IrN2 [Pa-3] by r2SCAN meta-GGA → calculated density 13.09 g/cm³, energy above the convex hull of competing phases 486 meV per atom, cohesive energy per atom 5.09 eV atom⁻¹, DOS at the Fermi level 0.55 per eV per atom
Fe2TiSi [#63] by HSE06 hybrid DFT → calculated direct band gap 1.52 eV; vs experiment: Fe2TiSi (full Heusler L2_1, Fm-3m): band gap = 0.4 eV (film, 300 K, optical absorption)
Ta3W [#123] by r2SCAN meta-GGA → calculated band gap 0.00 eV
K4MgTi4Te9 [#156], double counting: fixed, kelvin: 600 by PBEsol+DMFT at 600 K with a fixed double counting, paramagnetic → DMFT gap in the paramagnetic phase 0.0 eV, mass enhancement m*/m from DFT+DMFT 2.20, linear specific-heat coefficient γ (DMFT, per f.u.) 157.6 mJ/(mol K²), largest long-lived local moment of the paramagnet along a single axis from dynamical mean-field theory 0.90 μB, largest single-axis instantaneous local moment from dynamical mean-field theory 1.67 μB
TiW7 [#229] by r2SCAN meta-GGA → enthalpy of formation -0.06 eV atom⁻¹
HgCdTe2 [#160] by HSE06 hybrid DFT → calculated band gap 0.59 eV
CsFe2O4 [#182] by r2SCAN+U → volume per atom 18.4 Å³/atom
Y2NbO5 [#166] by r2SCAN meta-GGA (remark: the magnetic order is undecided) → largest atomic magnetic moment 0.61 μB, spontaneous magnetization 0.12 T, magnitude of the spin polarisation P at the Fermi energy 100 %, ferromagnetic stabilization energy relative to the lowest competing magnetic order 0.0 meV per magnetic atom
LaMnNi2 [R-3m] by r2SCAN meta-GGA → calculated density 7.90 g/cm³, energy above the convex hull of competing phases 49 meV per atom, cohesive energy per atom 4.35 eV atom⁻¹, DOS at the Fermi level 0.67 per eV per atom
Na2HgTe2 [#122], (100) face by r2SCAN+rVV10 → surface energy γ 0.35 J m-2
MnMo3N2 [#44] by r2SCAN meta-GGA → K_0 259 GPa
LaTaCuSi [#38] by r2SCAN meta-GGA → enthalpy of formation -0.38 eV atom⁻¹